Computed values

DFT-r2SCAN predicts that La₃O₄ (lanthanum oxide) (space group Pnma, orthorhombic) has a calculated density of 6.90 g/cm^3, a decomposition energy (negative if stable) of 63 meV atom⁻¹ and an atomization energy per atom of 6.75 eV per atom.
DFT-r2SCAN predicts that intermetallic TaMn₃Pd₁₂ (space group P4/mmm, tetragonal) has a ΔEf of -0.41 eV per atom.
DFT-HSE06 gives Tl₄SiO₄ (space group P4₂/n, tetragonal) a computed band gap of 2.45 eV.
DFT-r2SCAN predicts that LaSc2Ge3 (space group C2/c) has a ΔEf of -0.74 eV per atom.
DFT-HSE06 predicts that Bi₂Sb₂TeSe₅ (space group P2₁/m, monoclinic) has a computed smallest valence-to-conduction band separation at the same k-point of 1.07 eV.
the learned potential PET-MAD, at its own relaxed structure and not DFT's gives Ba₂LuO₅ (barium lutetium oxide) (space group P1, triclinic) a V0 (MLIP-relaxed structure) of 17.11 Å³ per atom, a formation energy from a machine learning potential at its own optimized geometries of -2.652 eV per atom and a ΔE_MLIP vs. competing phases (all phases MLIP-relaxed) of 108 meV atom⁻¹.
DFT-r2SCAN gives TaCo6Zn (space group Fm-3m) a maximum local moment m_max of 1.40 Bohr magnetons, a saturation magnetization of 0.88 T, an unsigned degree of spin polarisation at EF of 81 % and an energy by which FM order is favored over the best competing order of 64 meV per magnetic atom.
DFT-r2SCAN gives an intermetallic LiRh₂Al(331) slab (space group Fm3̄m, cubic) an E_vac − EF of 4.12 eV.
HSE06+D3 gives NiScAlS₄ (nickel scandium aluminum sulfide) (space group P2/c, monoclinic) a net magnetization of 0.00 μ_B/atom.
r2SCAN+U predicts that Fe₃RhO₆ (iron rhodium oxide) (space group R3, rhombohedral) has a bulk modulus B0 of 222 GPa.
DFT-r2SCAN predicts that a Cs₂SbBr₆(110) slab (space group Fm3̄m, cubic) has a γ_surf of 0.11 J/m2.
r2SCAN+rVV10 gives intermetallic BaMg₅Bi₄ (space group P3̄m1, trigonal) an elastic shear modulus of 18 GPa and a modulus of elasticity of 48 GPa.
DFT-r2SCAN predicts that YMgGaO₄ (yttrium magnesium gallium oxide) (space group P1̄, triclinic) has a cell volume per atom of 12.2 Å³ per atom.
r2SCAN+rVV10 gives TeO (space group P2₁, monoclinic) a ΔEf of -0.77 eV per atom.
As measured, YCuS2 (Pnma) has a volume of 21.06 Å³/atom (diffraction). r2SCANh gives YCuS₂ (yttrium copper sulfide) (space group P3m1, trigonal) a cell volume per atom of 20.4 Å³ per atom.
DFT-r2SCAN gives Ti₇B₃ (titanium boride) (space group C2/m, monoclinic) a calculated density of 4.55 g/cm^3, a decomposition energy (negative if stable) of 47 meV atom⁻¹, an atomization energy per atom of 5.62 eV per atom and a N(EF) of 0.77 per eV per atom.
DFT-r2SCAN gives HfSi₃ (hafnium silicide) (space group Cmcm, orthorhombic) a ΔEf of -0.22 eV per atom.
DFT-r2SCAN gives YTi₄N₅ (yttrium titanium nitride) (space group C2/m, monoclinic) a calculated density of 5.56 g/cm^3, a decomposition energy (negative if stable) of 96 meV atom⁻¹, an atomization energy per atom of 6.53 eV per atom and a N(EF) of 0.37 per eV per atom.
r2SCAN+U predicts that NiGaF₅ (nickel gallium fluoride) (space group P2₁/c, monoclinic) has a calculated density of 4.78 g/cm^3 and a decomposition energy (negative if stable) of 46 meV atom⁻¹.
r2SCAN+U predicts that TlFeO₃ (thallium iron oxide) (space group R3c, rhombohedral) has an elastic shear modulus of 68 GPa and a modulus of elasticity of 179 GPa.
DFT-PBEsol predicts that GaTaO₄ (gallium tantalum oxide) (space group I4₁/a, tetragonal) has a net magnetization of 0.00 μ_B/atom.
r2SCAN+rVV10 gives Ge₂S₄F (space group Cmcm, orthorhombic) a calculated density of 3.62 g/cm^3, a decomposition energy (negative if stable) of 171 meV atom⁻¹, an atomization energy per atom of 3.63 eV per atom and a N(EF) of 0.19 per eV per atom.
r2SCAN+rVV10 gives NbRuS₄ (niobium ruthenium sulfide) (space group C2/c, monoclinic) a ΔEf of -0.91 eV per atom.
DFT-r2SCAN predicts that intermetallic Mg₃Ni₃Rh₈Ga₂ (space group Pm3̄m, cubic) has a bulk modulus B0 of 183 GPa.
Measurements on BeBr2 (Ibam) find a formation enthalpy of -84.5 kcal/mol, or -1.22 eV/atom (298 K). rev-vdW-DF2 gives BeBr2 (space group Pca21) a ΔEf of -1.01 eV per atom.
DFT-r2SCAN gives intermetallic Co₄RhGa₈ (space group P4/mmm, tetragonal) a calculated density of 8.13 g/cm^3, a decomposition energy (negative if stable) of 25 meV atom⁻¹, an atomization energy per atom of 3.89 eV per atom and a N(EF) of 0.41 per eV per atom.
DFT-r2SCAN predicts that Y₂MnCo₂Si₅ (yttrium manganese cobalt silicide) (space group C2/c, monoclinic) has a calculated density of 5.48 g/cm^3, a decomposition energy (negative if stable) of -3 meV atom⁻¹, an atomization energy per atom of 5.10 eV per atom and a N(EF) of 0.31 per eV per atom.
DFT-r2SCAN predicts that K3Ir2O6F3 (space group R-3c) has a ΔEf of -1.48 eV per atom.
In experiments on IrO2 (P42/mnm), the formation enthalpy is -58 kcal/mol, or -0.838 eV/atom (298 K). DFT-PBEsol predicts that rutile-type IrO₂ has a ΔEf of -0.88 eV per atom.
DFT-r2SCAN gives intermetallic FePdAu₂ (space group P4/mmm, tetragonal) a cell volume per atom of 15.7 Å³ per atom.
DFT-r2SCAN gives Nb₂S₅ (niobium sulfide) (space group P2₁/m, monoclinic) a calculated density of 4.03 g/cm^3, a decomposition energy (negative if stable) of 13 meV atom⁻¹, an atomization energy per atom of 5.00 eV per atom and a N(EF) of 0.23 per eV per atom.
DFT-r2SCAN predicts that a W₂Mo₂CH₂(110) slab (space group Pbam, orthorhombic) has an E_vac − EF of 4.33 eV.